NbRu2Co (space group Pmm2) by SOGGA => density of states within about 0.2 eV of the Fermi level 1.080 states/eV per atom
C₂H₈ClNOGe (space group No. 2), at 4.5 GPa by HSE06+D3 => calculated smallest direct gap 5.661 eV
Mg₂ZnAs₂ (space group No. 72), -3% uniaxial strain along [001] by revTPSS (remark: doubtful: the gap is so narrow that the bands may be crossed or inverted) => calculated band gap 0.03 eV
Ge₆Se₅Te (space group No. 12), -1% uniaxial strain along [010] by r²SCAN => lattice constant a 17.65 Å, lattice constant b 3.942 Å, lattice constant c 8.343 Å, density 5.622 g/cm³, mean distance to the nearest neighbour 2.672 Å, shortest distance from Ge to its first shell of neighbours 2.607 Å
KLiNb₂O₆ (space group No. 38) by LDA => hole mass (harmonic mean over directions) 1.564 m_e
CO2 (space group Pbcn), at 2 GPa by LDA => lowest optical phonon at the zone centre (negative if imaginary) -55.62 cm⁻¹
PdSe₂ (space group No. 12) by r²SCAN => volume 20.5 Å³ per atom [measured: PdSe2 (Pbca): volume = 21.20 Å³/atom (diffraction)]
USi3 (space group Pm-3m) by GGA-PBEsol => lowest optical phonon at the zone centre (negative if imaginary) 188.2 cm⁻¹
Pb₄SnS₄Te (space group No. 107), +0.5% uniaxial strain along [100] by r²SCAN => lattice constant c 31.91 Å, density 6.913 g/cm³, mean distance to the nearest neighbour 2.830 Å, shortest distance from Te to its first shell of neighbours 3.148 Å, longest distance from Te to its first shell of neighbours 3.204 Å, mean transverse strain -0.177 %
In₃Ga₃PAs₅ (space group No. 146) by GGA-PBEsol => volume 24.9 Å³ per atom
AgFeS₂ (space group No. 194) by HSE => largest spin moment on one atom 1.060 μB
Nb₃TeS₅ (space group No. 157), on the lattice of Zr3TeS5 by HSE06+D3(BJ) => calculated band gap 0.00 eV
LiAg₂PCl₆ (space group No. 146) by HSE06+D3 => calculated smallest direct gap 4.450 eV
Pt₂CuZn (space group No. 139) by GGA-PBEsol (remark: without LO-TO splitting) => highest zone-center phonon frequency 225 cm⁻¹
CoAg₆ (space group No. 166) by PET-OMat-S (machine-learned potential) => volume 17.1 Å³ per atom
FrAg₂CuTe₂ (space group No. 12), on the lattice of FrAg2CuSe2 by GAM => bulk modulus 21 GPa
Fe2Co3Pd2 (space group C2/m) by GGA-PBEsol => net magnetic moment 1.59 μB per atom
NiGaGe₂O₆ (space group No. 146) by r²SCAN => density 6.072 g/cm³, mean distance to the nearest neighbour 1.915 Å, lattice constant a 5.025 Å, lattice constant c 13.87 Å, mean distance from the Ge site to its 6 nearest neighbours 2.019 Å
Pb₅ZnSe₆ (space group No. 12) by EV93 => mean electron effective mass 0.25 electron masses
Ti₃C₂Si (space group No. 194), at 1.5 GPa by HSE => density of states within about 0.4 eV of the Fermi level 0.249 states/eV per atom
CH₇P₇O₄ (space group No. 7) by HSE06+D3(BJ) (remark: doubtful) => hole mass (harmonic mean over directions) 1.371 m_e
Zn₂CrS₄ (space group No. 121) by HSE => calculated band gap 2.10 eV
Cd₂Zn₃STe₄ (space group No. 160), +6.75% shear strain between [1-100] and [11-20] by GGA-PBEsol => energy relative to the unstrained cell 7.554 meV/atom, shear stress 1.227 GPa
Ba₂Mn₂O₅ (space group No. 123) by r²SCAN (remark: not the ground state) => density 6.083 g/cm³, mean distance to the nearest neighbour 2.142 Å, lattice constant a 3.934 Å, lattice constant c 8.193 Å, mean distance from the Mn site to its 5 nearest neighbours 1.976 Å
Fe₂PtAl₃ (space group No. 123) by PET-OMat-S (machine-learned potential) => elastic constant C44 113.2 GPa, Poisson's ratio (Hill average) 0.282
Pb₆STe₅ (space group No. 12), +1% biaxial strain in the (010) plane by GFN1-xTB (tight binding) => energy relative to the unstrained cell 2.947 meV/atom, mean in-plane stress, positive in tension 1.617 GPa
CoPt (space group No. 129) by WC => net magnetic moment 1.03 μB per atom [measured: CoPt (CuAu type, P4/mmm): saturation moment per atom = 1 μB (0 K, ordered state)]
AgCuBi₂O₂S₂ (space group No. 115) by evGW0@r²SCAN => onset of strong absorption (10 per μm) 2.310 eV, reflectance at 589 nm 31.91 %, refractive index at 589 nm 3.590, extinction coefficient at 589 nm 0.153, refractive index at 193 nm 2.329, extinction coefficient at 193 nm 2.055
FePd₄Au (space group No. 47), spins 90° spiral by r²SCAN => net magnetic moment 0.00 μB per atom
zinc-blende TiN by MS2 => calculated band gap 0.00 eV [measured: TiN (phase not stated): band gap = 0 eV (metallic, no gap)]
Al₂SSe₂ (space group No. 109), at 4 GPa by HSE => mean electron effective mass 0.36 electron masses
TiNb3Se8 (space group P-3m1) by r²SCAN+D3(BJ) => reflectance at 589 nm 27.12 %, refractive index at 589 nm 1.858, extinction coefficient at 589 nm 1.425, refractive index at 193 nm 1.484, extinction coefficient at 193 nm 1.809